DFT results

At the DFT-LDA level, rhombohedral BaHgO2 (space group R-3m) shows a calculated direct band gap of 3.098 eV.
At the DFT-LDA level, hexagonal InGaO3 (space group P63/mmc) (at 6 GPa) shows a calculated direct band gap of 2.052 eV. Experimentally, InGaO3 (β-Ga2O3 type, C2/m) at ambient pressure has a band gap of 3.3 eV (approximate).
According to GLLB-SC, zinc-blende CdSe (space group F-43m) has a calculated direct band gap of 1.444 eV. In the lab, CdSe (F-43m) shows a band gap of 1.7 eV (zincblende, 300 K).
At the GW (G0W0@PBE) level, cubic Mg2Si (space group Fm-3m) (-0.75% uniaxial strain along [110]) shows a calculated direct band gap of 2.450 eV. Measurements on unstrained Mg2Si (Fm-3m) find a smallest direct gap of 2.17 eV (roughly, at 77 K, by reflectivity).
According to PW91, rock-salt InN (remark: doubtful: the gap is so narrow that the bands may be crossed or inverted) has a calculated direct band gap of 0.865 eV. Experimentally, InN (wurtzite, P63mc) has a band gap of 0.7 eV (298 K, approximate).
According to HSE06@PBE, MgZnTe2 (space group P3m1) has a calculated direct band gap of 2.143 eV.
According to GW (G0W0@PBE), cubic LiI has a calculated direct band gap of 5.957 eV. When LiI (Fm-3m) is measured, the band gap is 6.1 eV (NaCl structure).
According to HSE, half-Heusler HfNiSi has a calculated direct band gap of 1.589 eV.
According to r²SCAN, AlB2N2P (space group I-4m2) (+2.4% biaxial strain in the (001) plane) has a calculated direct band gap of 1.541 eV.
According to HSE06@PBE, cubic perovskite BaSnO3 (at 5 GPa) has a calculated direct band gap of 3.421 eV. Experimentally, BaSnO3 (cubic perovskite, Pm-3m) at ambient pressure has a smallest direct gap of 3.57 eV (single crystal, 300 K, STEM-EELS).
At the HSE06@PBE level, vacancy-ordered double perovskite Cs2TeCl6 (space group Fm-3m) shows a calculated direct band gap of 3.671 eV.
At the DFT-LDA level, zinc-blende InP (-1% biaxial strain in the (111) plane) shows a calculated direct band gap of 0.540 eV. When unstrained InP (zincblende, F-43m) is measured, the band gap is 1.34 eV (298 K, direct).
At the PBEsol+D3(BJ) level, tetragonal ordered Ga0.5Al0.5Sb (space group P-4m2) (+2.4% biaxial strain in the (001) plane, other dimensions held) shows a calculated direct band gap of 0.307 eV.
At the HSE level, w-BN (space group P63mc) shows a calculated direct band gap of 9.985 eV. In the lab, BN (hexagonal (layered), P63/mmc) shows a smallest direct gap of 6.42 eV (film, 300 K, photocurrent excitation spectroscopy).
At the PBE0@PBE level, tetragonal GaAl2P3 (space group I-4m2) (-0.8% uniaxial strain along [001]) (remark: doubtful: the k-mesh, or the interpolation on it, may be too coarse) shows a calculated direct band gap of 3.136 eV.
At the HSE level, brucite MgH2O2 (+0.5% uniaxial strain along [11-20]) shows a calculated direct band gap of 6.384 eV.
At the LAK level, trigonal CaGaSnH (space group P3m1) shows a calculated direct band gap of 1.229 eV.
According to HSE06+D3(BJ), B1 CsCl has a calculated direct band gap of 6.378 eV. Measurements on CsCl (Pm-3m) find a band gap of 8.3 eV.
At the r²SCAN level, chalcopyrite AgGaTe2 shows a calculated direct band gap of 0.741 eV. Experimentally, it has a band gap of 1.32 eV (chalcopyrite, 300 K).
At the r²SCAN level, cassiterite (SnO2) (+0.5% uniaxial strain along [001]) shows a calculated direct band gap of 1.634 eV. Experiment gives SnO2 (P42/mnm) a band gap of 3.6 eV (n-type).
According to HSE06@PBE, rhombohedral GeTe (-0.8% biaxial strain in the (0001) plane) has a calculated direct band gap of 1.055 eV.
At the GGA-PBEsol level, zinc-blende Si0.5Ge0.5 (space group F-43m) (-0.5% biaxial strain in the (001) plane) shows a calculated direct band gap of 1.677 eV.
At the PBE0@PBE level, rock-salt CaO (space group Fm-3m) (-0.8% uniaxial strain along [111]) shows a calculated direct band gap of 6.756 eV. Experimentally, unstrained CaO (Fm-3m) has a smallest direct gap of 7.08 eV (assigned to Γ though others put the least direct gap at X, at an unstated temperature).
At the WC level, orthorhombic HAlO2 (space group Pmn21) shows a calculated direct band gap of 6.064 eV.
According to PBE0@PBE, tetragonal SiO2 (space group I41/amd) has a calculated direct band gap of 9.699 eV. In the lab, SiO2 (P42/mnm) shows an optical gap of 8.75 eV (single crystal, 290 K, optical absorption threshold).
At the r2SCAN+rVV10 level, antifluorite Rb2S (space group Fm-3m) (at 4 GPa) shows a calculated direct band gap of 3.230 eV.
According to r²SCAN, GaBP2 (space group P3m1) (-2% biaxial strain in the (0001) plane) has a calculated direct band gap of 1.405 eV.
At the HSE level, zircon-type LuVO4 (at 6 GPa) shows a calculated direct band gap of 4.499 eV. In the lab, LuVO4 (I41/amd) at ambient pressure shows a band gap of 3.87 eV (luminescence excitation spectra).
At the GW (G0W0@PBE) level, fluorite CaF2 (-1.5% biaxial strain in the (001) plane) shows a calculated direct band gap of 10.96 eV. In experiments on unstrained CaF2 (Fm-3m), the smallest direct gap is 12.1 eV (far-UV reflectance).
According to HSE, MgO (space group Fm-3m) (-1.5% biaxial strain in the (001) plane, other dimensions held) has a calculated direct band gap of 6.726 eV. In experiments on unstrained MgO (rock-salt, Fm-3m), the band gap is 8.0 eV (approximate value).
According to B3LYP, trigonal ScCuS2 (space group P3m1) has a calculated direct band gap of 2.834 eV. Experiment gives it a smallest direct gap of 2.3 eV (optical absorption).
At the HSE06@PBE level, antifluorite Li2S shows a calculated direct band gap of 5.418 eV.